Calculated properties

r2SCAN meta-GGA gives monoclinic YScInN₃ (C2/m) (at 16 GPa) a lattice constant a of 10.18 Å, a lattice constant b of 4.604 Å, a lattice constant c of 6.524 Å, a density of 6.666 g/cm³, a mean distance to the nearest neighbour of 2.244 Å and a shortest distance from Sc to its first shell of neighbours of 2.201 Å.
PBE+D3(BJ) gives monoclinic ZrVS₂Se₂ (Pm) (+2% uniaxial strain along [001]) a lattice constant a of 5.728 Å, a lattice constant b of 3.465 Å, a lattice constant c of 6.151 Å, a density of 4.954 g/cm³, a mean distance to the nearest neighbour of 2.462 Å and a shortest distance from Se to its first shell of neighbours of 2.534 Å.
r2SCAN meta-GGA predicts that LiF (lithium fluoride) has a lattice constant a of 3.979 Å, a density of 2.735 g/cm³, a mean distance to the nearest neighbour of 1.989 Å, a shortest distance from Li to its first shell of neighbours of 1.989 Å and a longest distance from Li to its first shell of neighbours of 1.989 Å. Experimentally, LiF (Fm-3m) has a = 4.03 Å (rock-salt) and a density of 2.639 g/cm³ (rock salt, X-ray).
rev-vdW-DF2 gives W2Mo2S3Te5 (Pm) a lattice constant a of 5.861 Å, a lattice constant b of 3.388 Å, a lattice constant c of 13.58 Å, a density of 7.967 g/cm³, a mean distance to the nearest neighbour of 2.602 Å and a β of the conventional cell of 90.05 °.
DFT (PBE) gives tetragonal Mg₂Ni₈P (P4/mmm) a lattice constant a of 3.635 Å and a lattice constant c of 9.978 Å.
DFT (PBEsol) predicts that monoclinic TiTa₂NbC₄ (Cm) (-3% biaxial strain in the (010) plane) has a lattice constant a of 10.04 Å, a lattice constant b of 3.180 Å, a lattice constant c of 5.239 Å, a density of 11.11 g/cm³, a mean distance to the nearest neighbour of 2.122 Å and a shortest distance from Ti to its first shell of neighbours of 2.111 Å.
PBE+D3(BJ) predicts that monoclinic TaPtSe₄ (C2/c) (+1.5% uniaxial strain along [010]) has a lattice constant a of 11.54 Å, a lattice constant b of 7.134 Å, a lattice constant c of 6.243 Å, a density of 8.943 g/cm³, a mean distance to the nearest neighbour of 2.510 Å and a shortest distance from Se to its first shell of neighbours of 2.495 Å.
DFT (PBE) predicts that orthorhombic Tl₆VNbO₈ (Amm2) (+0.8% biaxial strain in the (001) plane) has a lattice constant a of 11.21 Å, a lattice constant b of 8.511 Å, a lattice constant c of 7.352 Å, a density of 7.090 g/cm³, a mean distance to the nearest neighbour of 2.096 Å and a shortest distance from Tl to its first shell of neighbours of 2.484 Å.
DFT (PBE) predicts that Ga4N3F3 (C2) has a lattice constant a of 9.830 Å, a lattice constant b of 4.884 Å, a lattice constant c of 5.449 Å, a density of 5.582 g/cm³, a mean distance to the nearest neighbour of 1.969 Å and a β of the conventional cell of 120.7 °.
DFT (PBE) predicts that MgCoAu (Amm2) (at 10 GPa) has a lattice constant a of 4.249 Å, a lattice constant b of 8.344 Å, a lattice constant c of 4.893 Å, a density of 10.73 g/cm³, a mean distance to the nearest neighbour of 2.561 Å and a shortest distance from Mg to its first shell of neighbours of 2.612 Å.
DFT (PBEsol) gives tetragonal ScIrSi₃ (I4mm) (+3% uniaxial strain along [110]) a lattice constant a of 4.094 Å, a lattice constant c of 9.702 Å, a density of 6.569 g/cm³, a mean distance to the nearest neighbour of 2.432 Å, a shortest distance from Si to its first shell of neighbours of 2.279 Å and a longest distance from Si to its first shell of neighbours of 2.507 Å.
DFT (PBE) gives rhombohedral BFO (R3c) (-0.75% biaxial strain in the (0001) plane) a lattice constant a of 5.577 Å, a lattice constant c of 14.09 Å, a density of 8.213 g/cm³, a mean distance to the nearest neighbour of 2.022 Å, a shortest distance from Fe to its first shell of neighbours of 1.950 Å and a longest distance from Fe to its first shell of neighbours of 2.157 Å. Experimentally, unstrained BiFeO3 (R3c) has a density of 8.31 g/cm³ (polycrystal, pycnometer). Experimentally, unstrained BiFeO3 (rhombohedral, R3c) has a = 5.563, c = 13.829 Å (ceramic, X-ray diffraction).
DFT (PBEsol) predicts that α-Si3N4 (P31c) (-1.5% biaxial strain in the (11-20) plane) has a lattice constant a of 7.707 Å, a lattice constant c of 5.550 Å, a density of 3.223 g/cm³, a mean distance to the nearest neighbour of 1.720 Å, a shortest distance from Si to its first shell of neighbours of 1.709 Å and a longest distance from Si to its first shell of neighbours of 1.746 Å. As measured, unstrained Si3N4 (hexagonal, P31c) has a = 7.748, c = 5.618 Å (298 K, hexagonal form with the longer c axis). As measured, unstrained Si3N4 (trigonal, P31c) has a density of 3.17 g/cm³.
DFT (PBE) predicts that a sheet of Sc2SeTe2 has a lattice constant a of 4.011 Å, a mean distance to the nearest neighbour of 2.840 Å and a height between the outermost atoms of 6.675 Å.
rev-vdW-DF2 predicts that trigonal VSn₃S₇Se (P3m1) (+1% biaxial strain in the (0001) plane) has a lattice constant a of 3.658 Å, a lattice constant c of 23.16 Å, a density of 4.395 g/cm³, a mean distance to the nearest neighbour of 2.561 Å, a shortest distance from Sn to its first shell of neighbours of 2.586 Å and a longest distance from Sn to its first shell of neighbours of 2.688 Å.
DFT (PBEsol) predicts that rock-salt InSe (Fm-3m) has a lattice constant a of 5.803 Å, a density of 6.588 g/cm³ and a mean distance to the nearest neighbour of 2.901 Å. In experiments on InSe (phase not stated), the density is 5560 kg/m³.
DFT (PBE) predicts that tetragonal YSc₂InN₄ (P4mm) (at 5 GPa) has a lattice constant a of 3.274 Å, a lattice constant c of 9.288 Å, a density of 5.833 g/cm³, a mean distance to the nearest neighbour of 2.228 Å, a shortest distance from Y to its first shell of neighbours of 2.320 Å and a longest distance from Y to its first shell of neighbours of 2.419 Å.
DFT (PBE) predicts that GaInPSb (Pmm2) (-1% biaxial strain in the (001) plane) has a lattice constant a of 4.211 Å, a lattice constant b of 4.273 Å, a lattice constant c of 6.180 Å, a density of 5.037 g/cm³, a mean distance to the nearest neighbour of 2.548 Å and a shortest distance from Ga to its first shell of neighbours of 2.472 Å.
r2SCAN meta-GGA gives Si4GeSn3 (P2) (+3% uniaxial strain along [010]) a lattice constant a of 5.814 Å, a lattice constant b of 6.097 Å, a lattice constant c of 5.828 Å, a density of 4.349 g/cm³, a mean distance to the nearest neighbour of 2.498 Å and a shortest distance from Ge to its first shell of neighbours of 2.475 Å.
DFT (PBEsol) gives orthorhombic Y₂In₃GaP₆ (Pmm2) (at 4 GPa) a lattice constant a of 3.834 Å, a lattice constant b of 5.406 Å, a lattice constant c of 11.38 Å, a density of 5.475 g/cm³, a mean distance to the nearest neighbour of 2.659 Å and a mean distance from the P site to its 6 nearest neighbours of 2.708 Å.
DFT (PBEsol) gives wurtzite GaAs (P63mc) (+1.5% biaxial strain in the (0001) plane) a lattice constant a of 4.070 Å, a lattice constant c of 6.570 Å, a density of 5.096 g/cm³, a mean distance to the nearest neighbour of 2.476 Å, a shortest distance from Ga to its first shell of neighbours of 2.476 Å and a longest distance from Ga to its first shell of neighbours of 2.485 Å. In experiments on unstrained GaAs (P63mc), a = 3.989, c = 6.564 Å (powder). In experiments on unstrained GaAs (zincblende, F-43m), the density is 5.317 g/cm³.
DFT (PBEsol) predicts that trigonal Al₂NP (P3m1) (-2% biaxial strain in the (0001) plane) has a lattice constant a of 3.390 Å, a lattice constant c of 5.838 Å, a density of 2.827 g/cm³, a mean distance to the nearest neighbour of 2.014 Å, a shortest distance from P to its first shell of neighbours of 2.237 Å and a longest distance from P to its first shell of neighbours of 2.360 Å.
PBE+U predicts that tetragonal Cs₆Co₂O₅ (P4₂/mnm) has a lattice constant a of 7.288 Å and a lattice constant c of 12.87 Å.
DFT (PBE) gives tetragonal Sr₂TiMoO₆ (I4/m) a lattice constant a of 5.615 Å, a lattice constant c of 7.946 Å, a density of 5.501 g/cm³, a mean distance to the nearest neighbour of 2.142 Å, a shortest distance from Sr to its first shell of neighbours of 2.766 Å and a longest distance from Sr to its first shell of neighbours of 2.852 Å.
r2SCAN meta-GGA gives rhombohedral V₃BiSb (R-3m) (+1% biaxial strain in the (0001) plane) a lattice constant a of 5.671 Å, a lattice constant c of 19.91 Å, a density of 8.687 g/cm³, a mean distance to the nearest neighbour of 2.693 Å, a shortest distance from Sb to its first shell of neighbours of 2.752 Å and a longest distance from Sb to its first shell of neighbours of 2.788 Å.
DFT (PBEsol) predicts that cubic ZrSiO₄ (zirconium orthosilicate) (F-43m) (at 1.5 GPa) (remark: doubtful) has a lattice constant a of 8.197 Å and a mean distance from the Zr site to its 4 nearest neighbours of 1.932 Å.
DFT (PBEsol) predicts that Li2CuInAs2 (R3m) (at 10 GPa) has a lattice constant a of 4.052 Å, a lattice constant c of 20.25 Å, a density of 5.918 g/cm³, a mean distance to the nearest neighbour of 2.402 Å and a mean distance from the In site to its 4 nearest neighbours of 2.594 Å.
DFT (PBE) predicts that rhombohedral Na₂Nb₂O₃S₃ (R3) has a lattice constant a of 6.076 Å, a lattice constant c of 16.04 Å, a density of 3.652 g/cm³ and a mean distance to the nearest neighbour of 2.180 Å.
DFT (PBE) predicts that rhombohedral In₂CTe (R3m) has a lattice constant a of 4.000 Å, a lattice constant c of 22.04 Å, a density of 6.023 g/cm³, a mean distance to the nearest neighbour of 2.388 Å, a shortest distance from Te to its first shell of neighbours of 2.825 Å and a longest distance from Te to its first shell of neighbours of 3.177 Å.
DFT (PBEsol) gives trirutile-type lithium hexafluorotitanate a lattice constant a of 4.642 Å, a lattice constant c of 8.921 Å, a density of 3.037 g/cm³, a mean distance to the nearest neighbour of 1.904 Å, a shortest distance from Ti to its first shell of neighbours of 1.871 Å and a longest distance from Ti to its first shell of neighbours of 1.879 Å. In the lab, it shows a = 4.63, c = 8.935 Å (diffraction).
DFT (PBEsol) gives cubic Ni₂Cu (Fm-3m) (at 20 GPa) a lattice constant a of 5.165 Å, a density of 8.720 g/cm³, a mean distance to the nearest neighbour of 2.237 Å and a mean distance from the Ni site to its 4 nearest neighbours of 2.237 Å.
DFT-LDA gives MnFe2PdNi8 (Pmmm) a lattice constant a of 3.499 Å, a lattice constant b of 3.503 Å, a lattice constant c of 10.49 Å, a density of 9.592 g/cm³ and a mean distance to the nearest neighbour of 2.436 Å.